DFT results

When AgHgPSe4 (Pc, monoclinic) is calculated with r2SCAN, the direction-averaged optical dielectric constant is 8.378 and the long-wavelength index of refraction (isotropic average) is 2.894. When ordered PtS0.5SeTe0.5 (P3m1, trigonal) is calculated with rVV10, the density of states within about 0.2 eV of the Fermi energy is 0.241 states/eV per atom, the VRH shear modulus G is 22.03 GPa, the Young's modulus E in the Hill approximation is 57.26 GPa, the elastic stiffness constant C11 is 127.9 GPa, the elastic stiffness constant C12 is 50.52 GPa and the elastic stiffness constant C13 is 26.98 GPa. We ran DD-RSH-CAM on NaYBi2O6 (R3) and found that its computed lowest direct band-gap energy E_dir is 2.369 eV. We ran r²SCAN+D4 on ordered HgTeSe1.5S0.5 (Cm, monoclinic) ((001) biaxial strain, ε = +1.5%) and found that its computed band-gap energy is 0.5 eV. We ran LDA on AlZr2 (I4/mcm, tetragonal) (with the lattice vectors of Zr2Si) and found that its density of states within about 0.2 eV of the Fermi energy is 1.038 states/eV per atom. When F4LaTl (P4/mmm, tetragonal) is calculated with PET-MAD-S 1.6 (machine-learned potential), the κl,avg (300 K) is 1.950 W m⁻¹ K⁻¹, the basal-plane (⊥ c) lattice thermal conductivity at room temperature is 2.234 W m⁻¹ K⁻¹, the c-axis lattice thermal conductivity at room temperature is 1.382 W m⁻¹ K⁻¹ and the κl,avg (300 K, no isotope scattering) is 1.950 W m⁻¹ K⁻¹. When Al6AsP2Sb3 (P3m1, trigonal) is calculated with r2SCAN (remark: without LO-TO splitting), the highest optical phonon frequency at Γ is 440 cm-1. We ran HSE06 on Sc8Zr2ZnHg (I4/mmm) (+2% uniaxial strain along [110], other dimensions held) and found that its density of states within about 0.4 eV of the Fermi energy is 0.963 states/eV per atom, its total energy per atom referenced to zero strain is 3.464 meV atom⁻¹ and its uniaxial stress (tension positive) is 2.385 GPa. When TaCoCu4 (F-43m) (on the lattice of TaIrCu4) is calculated with r²SCAN+rVV10 (remark: doubtful: the cells may be in different spin or electronic states, so their differences needn't come from the stated change), the density of states within about 0.2 eV of the Fermi energy is 0.580 states/eV per atom. We ran optB88-vdW on Ta4Nb4NiPd3 (I4mm) and found that its density of states within about 0.4 eV of the Fermi energy is 0.789 states/eV per atom. When F6GeLi2 (P-31m, trigonal) is calculated with SevenNet-0 (machine-learned potential), the atomic volume is 10 Å³ per atom. Measurements on F6GeLi2 (P321) find a volume of 10.48 Å³/atom (diffraction). When As2BaP (C2/m, monoclinic) is calculated with PBEsol (remark: doubtful: the gap is so narrow that the bands may be inverted), the me* is 0.37 m₀. We ran PET-OMAD-S (machine-learned potential) on ordered Cd0.2Hg0.4Zn0.4Se (R3m, rhombohedral) and found that its elastic stiffness constant C44 is 16.27 GPa, its ν (Hill average) is 0.351, its longitudinal sound velocity vl (polycrystalline) is 3.426 km s⁻¹, its transverse wave speed cT in a polycrystalline solid is 1.641 km s⁻¹ and its Debye characteristic temperature from elastic data is 185.4 K. When HfRu2Ge (Fm-3m) is calculated with rev-vdW-DF2, the density of states within about 0.2 eV of the Fermi energy is 0.106 states/eV per atom. We ran PET-OMat-S+D3(BJ) (machine-learned potential) on BaNa4P2 (R-3m, rhombohedral) and found that its formation energy is -0.6 eV atom⁻¹. We ran PBEsol on Ag2TiCl6 (R-3) (on the lattice of Ag2ZrCl6) (remark: without LO-TO splitting) and found that its highest optical phonon frequency at Γ is 311 cm-1. When Hf3Se6TaTe2 (P2/m, monoclinic) is calculated with rVV10 (remark: without LO-TO splitting), the highest optical phonon frequency at Γ is 217 cm-1. We ran DD-PBE0 on ordered Cd0.5Zn0.5S (P3m1, trigonal) ((0001) biaxial strain, ε = -1%) and found that its computed lowest direct band-gap energy E_dir is 2.491 eV. When BiCa2MgN (P4/mmm, tetragonal) (with the lattice vectors of Ca2MgNSb) is calculated with optPBE-vdW (remark: without LO-TO splitting), the highest optical phonon frequency at Γ is 439 cm-1. We ran HSE06 on Li2MgZnH6 (R3) (remark: doubtful: the cell and its end members may not have kept one structure) and found that its mixing enthalpy with respect to R3c LiMgH3 and R3c LiZnH3 is 18.08 meV atom⁻¹. When BeHg3S4 (I-42m) is calculated with r2SCAN, the me* is 0.11 m₀. When Cs3H2F (P-3m1) is calculated with vdW-DF-cx (remark: without LO-TO splitting), the highest optical phonon frequency at Γ is 747 cm-1. When AlMn3Sn2 (Cmmm, orthorhombic) is calculated with HSE06 (remark: not the ground state), the computed band-gap energy is 0.0 eV. When BC4CuN4 (P-43m, cubic) ((111) plane strained biaxially by +2.4%, remaining dimensions unchanged) is calculated with r2SCAN, the lowest ω_opt(Γ) (< 0 if imaginary) is 104.1 cm-1, the direction-averaged optical dielectric constant is 3.006, the long-wavelength index of refraction (isotropic average) is 1.734 and the birefringence (ne − no) is -0.011. We ran r2SCAN on MoS3 (Imma) (-2% biaxial strain in the (001) plane) and found that its unit cell dimension a is 6.693 Å, its lattice parameter b is 7.894 Å, its c-axis lattice parameter is 5.767 Å, its ρ is 4.188 g/cm3, its mean distance to the closest neighbouring atom is 2.220 Å and its shortest bond length from Mo to its first coordination sphere is 2.315 Å. We ran r2SCAN on ordered Cd0.5Hg0.5Te (Pmn21, orthorhombic) (pressurized to 1 GPa) and found that its lowest ω_opt(Γ) (< 0 if imaginary) is 16.21 cm-1. When B1 AsIn (uniaxial ε_[110] = -4.5%, ε⊥ = 0) is calculated with HSE06, the computed band-gap energy is 0.0 eV. Measurements on unstrained AsIn (phase not stated) find a band gap of 0.36 eV (300 K, thermal band gap). When AuGa2La3 (P4/mmm, tetragonal) ((001) biaxial strain, ε = -0.75%) is calculated with r²SCAN+rVV10, the density of states within about 0.2 eV of the Fermi energy is 0.821 states/eV per atom, the total energy per atom referenced to zero strain is 0.170 meV atom⁻¹ and the mean biaxial stress (tension positive) is -0.302 GPa. We ran PET-OMAD-S (machine-learned potential) on MoP (Fm-3m) and found that its relative energy E_rel vs. the WC-type polymorph is 707.3 meV atom⁻¹. We ran HSE06 on Ni3Cu (I4/mmm) and found that its atomic volume is 11 Å³ per atom. We ran rev-vdW-DF2 on MnCoNi4 (Pmm2) and found that its density of states within about 0.4 eV of the Fermi energy is 1.411 states/eV per atom, its spin polarisation near the Fermi level is -30.66 % and its maximum site-projected spin moment is 3.052 μB. When O4SiZn2-II is calculated with r²SCAN+D3(BJ)-ATM, the atomic volume is 11 Å³ per atom. In the lab, O4SiZn2 (R-3) shows a volume of 12.46 Å³/atom (diffraction).